First-principles data

Within DFT-PBE, a freestanding sheet of CdMgI4 is found to have a cell length a of 4.270 Å, a nearest-neighbor distance averaged over all atoms of 2.971 Å, a distance between the outermost atomic planes of 3.418 Å, an average distance between Cd and its 6 nearest neighbours of 3.026 Å and an average distance between Mg and its 6 nearest neighbours of 2.963 Å.

A mercury dopant on a thallium site (HgTl) in cubic FeTlCs2F6 (space group Fm-3m) (1 in 4) was studied in DFT (LDA), where its cell length a equals 8.929 Å, its average distance from the impurity site to the 6 nearest atoms equals 2.538 Å and its per-atom volume change ΔV/V0 equals -1.363 %.

monoclinic Ga2PAs (space group Cm) (under -0.75% of biaxial strain in the (11-20) plane ({110} on the underlying cubic axes)) was studied in DFT-PBEsol, where its cell length a equals 6.743 Å, its lattice constant b equals 3.939 Å and its lattice constant c equals 6.745 Å.

Within DFT-r2SCAN, Au substituting for Mg in MgSiN2 (space group R-3m) (1 in 7) is found to have a cell length a of 2.841 Å, a lattice constant c of 14.97 Å, an average distance from the impurity site to the 6 nearest atoms of 2.272 Å and a per-atom volume change ΔV/V0 of 4.121 %.

Within DFT-r2SCAN, As substituting for Al in B2 RuAl (space group Pm-3m) (1 in 16) is found to have a cell length a of 2.983 Å, an average distance from the impurity site to the 8 nearest atoms of 2.534 Å and a per-atom volume change ΔV/V0 of 0.030 %.

A bismuth dopant on a magnesium site (BiMg) in trigonal HfIn2MgO6 (space group P-3m1) (1 in 4) was studied in DFT-r2SCAN, where its cell length a equals 3.506 Å, its lattice constant c equals 12.24 Å, its average distance from the impurity site to the 6 nearest atoms equals 2.415 Å and its per-atom volume change ΔV/V0 equals 2.853 %.

Within DFT-PBE, rhombohedral SnAu5 (space group R32) is found to have a cell length a of 5.177 Å and a lattice constant c of 14.66 Å. Experiment gives SnAu5 (R32) a = 5.092, c = 14.333 Å (diffraction).

Within DFT-PBE, YSi2NbO8 (space group I-4) is found to have a cell length a of 4.770 Å and a lattice constant c of 10.77 Å.

A cadmium dopant on a zinc site (CdZn) (next to 4 S) in tetragonal Zn2SSe (space group P-4m2) (1 in 16) was studied in DFT-r2SCAN, where its cell length a equals 3.934 Å, its lattice constant c equals 11.09 Å, its average distance from the impurity site to the 4 nearest atoms equals 2.518 Å and its per-atom volume change ΔV/V0 equals 1.644 %.

A chlorine dopant on an oxygen site (ClO) in monoclinic TiSiN2O (space group Cc) (16.7% Cl) was studied in DFT-PBEsol, where its cell length a equals 9.748 Å, its lattice constant b equals 5.837 Å, its lattice constant c equals 5.069 Å, its average distance from the impurity site to the 2 nearest atoms equals 2.291 Å and its per-atom volume change ΔV/V0 equals 2.266 %.

Within DFT-PBEsol, KCuF3 (space group Pm-3m) is found to have a cell length a of 3.994 Å.

Cd substituting for In (11-fold site) in Ag3In4 (space group Amm2) (6.25% Cd) was studied in DFT-PBEsol, where its cell length a equals 3.379 Å, its lattice constant b equals 4.688 Å, its lattice constant c equals 18.49 Å, its average distance from the impurity site to the 11 nearest atoms equals 3.057 Å and its per-atom volume change ΔV/V0 equals -0.614 %.

Within DFT-PBE, a freestanding sheet of WS2 (under -2% of biaxial strain in its plane) is found to have a cell length a of 3.123 Å and a distance between the outermost atomic planes of 3.189 Å.

Within DFT-PBE, orthorhombic WGeSi (space group Cmcm) is found to have a cell length a of 4.652 Å, a lattice constant b of 8.072 Å, a lattice constant c of 4.646 Å, a mass density of 10.83 g/cm³, a nearest-neighbor distance averaged over all atoms of 2.651 Å and a shortest interatomic contact of 2.650 Å.

A sulfur dopant on a phosphorus site (SP) in a sheet of BP (1 in 16) was studied in DFT-r2SCAN, where its cell length a equals 3.195 Å, its distance between the outermost atomic planes equals 0.000 Å, its average distance from the impurity site to the 3 nearest atoms equals 1.846 Å and its change in the in-plane area per atom equals -0.330 %.

A cadmium dopant on an indium site (CdIn) in monoclinic In2Sc3N5 (space group C2/m) (25% Cd) was studied in DFT-PBE, where its cell length a equals 10.27 Å, its lattice constant b equals 4.585 Å, its lattice constant c equals 7.305 Å, its average distance from the impurity site to the 6 nearest atoms equals 2.398 Å and its per-atom volume change ΔV/V0 equals 0.488 %.

orthorhombic Zn3MgO4 (space group I222) (under -1.5% of biaxial strain in the (100) plane) was studied in DFT-PBE, where its cell length a equals 4.545 Å, its lattice constant b equals 4.713 Å and its lattice constant c equals 9.087 Å.

In5Al3N8 (space group P3m1) was studied in DFT-PBE, where its cell length a equals 3.399 Å and its lattice constant c equals 22.34 Å.

A thin film exposing the (001) face of CsI (about 8 Å thick) was studied in DFT-PBEsol, where its cell length a equals 5.405 Å, its nearest-neighbor distance averaged over all atoms equals 3.750 Å and its distance between the outermost atomic planes equals 3.790 Å.

Within DFT-PBE, an oxygen dopant on a nitrogen site (ON) (site 3 of 8) in monoclinic GeSi5N8 (space group Pm) (1 in 16) is found to have a cell length a of 7.845 Å, a lattice constant b of 2.950 Å, a lattice constant c of 7.796 Å, an average distance from the impurity site to the 3 nearest atoms of 1.881 Å and a per-atom volume change ΔV/V0 of 2.027 %.

Within DFT-r2SCAN, IrPtGe2 (space group Pmn21) is found to have a cell length a of 3.682 Å, a lattice constant b of 5.552 Å, a lattice constant c of 6.235 Å, a mass density of 13.88 g/cm³, a nearest-neighbor distance averaged over all atoms of 2.473 Å and a shortest interatomic contact of 2.459 Å.

Within DFT-PBEsol, monoclinic Ti3HfO8 (space group Pm) is found to have a cell length a of 6.034 Å, a lattice constant b of 3.794 Å, a lattice constant c of 9.170 Å, a mass density of 3.561 g/cm³, a nearest-neighbor distance averaged over all atoms of 1.857 Å and a conventional-cell β of 90.84 °.

Sc substituting for Y in C14 YOs2 (space group P63/mmc) (8.33% Sc) was studied in DFT-r2SCAN, where its cell length a equals 5.263 Å, its lattice constant c equals 8.893 Å, its average distance from the impurity site to the 16 nearest atoms equals 3.125 Å and its per-atom volume change ΔV/V0 equals -0.586 %.

Within DFT-PBEsol, a freestanding sheet of CdSbSe3 is found to have a cell length a of 6.717 Å and a distance between the outermost atomic planes of 3.739 Å.

A nitrogen dopant on an oxygen site (NO) (site 2 of 3) in thortveitite-type In2Si2O7 (4.76% N) was studied in DFT-PBEsol, where its cell length a equals 6.648 Å, its lattice constant b equals 8.676 Å, its lattice constant c equals 4.754 Å, its average distance from the impurity site to the 2 nearest atoms equals 1.676 Å and its per-atom volume change ΔV/V0 equals 0.610 %.

A silicon dopant on a bismuth site (SiBi) (site 3 of 4) in monoclinic Bi4Se3Te3 (space group Cm) (1 in 12) was studied in rVV10, where its cell length a equals 7.479 Å, its lattice constant b equals 4.317 Å, its lattice constant c equals 20.23 Å, its average distance from the impurity site to the 6 nearest atoms equals 2.986 Å and its per-atom volume change ΔV/V0 equals -1.601 %.

A magnesium dopant on a copper site (MgCu) in tetragonal GaCd2CuS4 (space group I-42m) (1 in 5) was studied in DFT-r2SCAN, where its cell length a equals 5.597 Å, its lattice constant c equals 11.39 Å, its average distance from the impurity site to the 4 nearest atoms equals 2.471 Å and its per-atom volume change ΔV/V0 equals 2.276 %.

Within DFT-PBEsol, cotunnite-type ZrO2 (space group Pnma) is found to have a cell length a of 5.553 Å, a lattice constant b of 3.320 Å, a lattice constant c of 6.473 Å, a mass density of 6.858 g/cm³, a nearest-neighbor distance averaged over all atoms of 2.144 Å and a shortest interatomic contact of 2.130 Å. Experiment gives ZrO2 (phase not stated) a density of 6.1 g/cm³ (structural zirconia ceramic).

Within DFT-PBE, a lead dopant on a lithium site (PbLi) (site 2 of 2) in rhombohedral CdLi2SiGe2 (space group R3m) (1 in 8) is found to have a cell length a of 4.460 Å, a lattice constant c of 21.30 Å, an average distance from the impurity site to the 10 nearest atoms of 3.109 Å and a per-atom volume change ΔV/V0 of 5.518 %.

Within DFT-PBEsol, rhombohedral InAlY2N4 (space group R3m) is found to have a cell length a of 3.289 Å and a lattice constant c of 31.72 Å.

Within DFT-PBEsol, ZrTiO4 (space group P2/c) is found to have a cell length a of 5.473 Å, a lattice constant b of 5.490 Å and a lattice constant c of 5.755 Å.

Within DFT-PBEsol, B2 HfCo (space group Pm-3m) is found to have a cell length a of 3.112 Å, a mass density of 13.08 g/cm³, a nearest-neighbor distance averaged over all atoms of 2.695 Å and a shortest interatomic contact of 2.695 Å. In the lab, HfCo (Pm-3m) shows a = 3.164 Å (diffraction).